First-principles data

r²SCAN gives Cs3Cd7 (Cmmm) a formation energy of -0.06 eV per atom.
HSE06 gives ThHf2N4 (Cmcm) a formation energy of -1.76 eV per atom.
HSE06+D3 gives AlTe (R3m) a formation energy of -0.39 eV per atom.
r²SCAN gives InCr(BO3)2 (R-3) a formation energy of -2.41 eV per atom.
r²SCAN gives Hf2NbC (R-3m) a formation energy of -0.42 eV per atom.
r2SCANh predicts that Ba5Ta2O10 (Cmc21) has a formation energy of -3.18 eV per atom.
r2SCAN+U predicts that MnPt3O6 (Cmmm) has a formation energy of -1.04 eV per atom.
r²SCAN gives GaThSbO6 (P312) a formation energy of -2.58 eV per atom.
r²SCAN predicts that Ca3Ga3N5 (P-1) has a formation energy of -0.85 eV per atom.
r2SCAN+rVV10 gives Na2ZnSiTe4 (I-42m) a formation energy of -0.61 eV per atom.
r²SCAN predicts that bcc thallium (no spin) has a formation energy of 0.00 eV per atom.
r²SCAN predicts that delafossite copper gallium oxide has a formation energy of -1.50 eV per atom.
r2SCANh predicts that Ag2MgSiS4 (I-42m) has a formation energy of -0.80 eV per atom.
r²SCAN predicts that Al2GeO4(OH)2 (C2/c) has a formation energy of -2.31 eV per atom.
r²SCAN predicts that Ti3Ni2Zn3 (R-3m) has a formation energy of -0.30 eV per atom.
rev-vdW-DF2 predicts that CsNO3 (Pmmn) has a formation energy of -1.12 eV per atom. In the lab, CsNO3 (P31) shows a formation enthalpy of -506.1 kJ/mol (298.15 K, National Bureau of Standards evaluation of thermochemical measurements).
r2SCAN+rVV10 predicts that YSb3Se6 (P21/m) (no spin) has a formation energy of -0.74 eV per atom.
HSE06 gives SrCaTi2O6 (Pmc21) a formation energy of -3.26 eV per atom.
r²SCAN predicts that K5AuP2 (P63/mmc) has a formation energy of -0.50 eV per atom.
r²SCAN gives LiCu2O2 (Pnma) a formation energy of -1.10 eV per atom. Experiment gives LiCu2O2 (Pnma) a formation enthalpy of -555.8 kJ/mol (powder, 298 K, HCl solution calorimetry at room temperature).
HSE06 gives Rb2HgSnTe4 (I-42m) a formation energy of -0.68 eV per atom.
HSE06 gives Zn2GeSiN4 (P21) a formation energy of -0.56 eV per atom.
r²SCAN gives CaBi4O9 (P2/c) a formation energy of -1.41 eV per atom.
r²SCAN gives HgThV2O8 (I-4m2) a formation energy of -2.61 eV per atom.
r²SCAN gives YNiAl3 (Pnma) a formation energy of -0.63 eV per atom. Experiment gives it a formation enthalpy of -299 kJ/mol (high-temperature direct synthesis calorimetry).
r²SCAN predicts that Ba8Ca3Nb5O24 (I4/mmm) has a formation energy of -3.17 eV per atom.
rev-vdW-DF2 predicts that BiSbTe2 (P3m1) has a formation energy of -0.12 eV per atom.
r²SCAN gives spinel cadmium aluminate a formation energy of -2.69 eV per atom. Measurements on it find a formation enthalpy of -1917 kJ/mol (298 K, Kubaschewski's thermochemical tables).
HSE06 gives MgZnSnO4 (Imma) a formation energy of -1.98 eV per atom.
r²SCAN gives magnesium dititanate (C2/c) a formation energy of -3.25 eV per atom. In the lab, MgTi2O5 (Cmcm) shows a formation enthalpy of -2509 kJ/mol (298 K, NIST-JANAF thermochemical tables).
r²SCAN predicts that Rb2PbO3 (Pnma) has a formation energy of -1.35 eV per atom.
r²SCAN gives Bi3SbTe6 (P21/m) a formation energy of -0.20 eV per atom.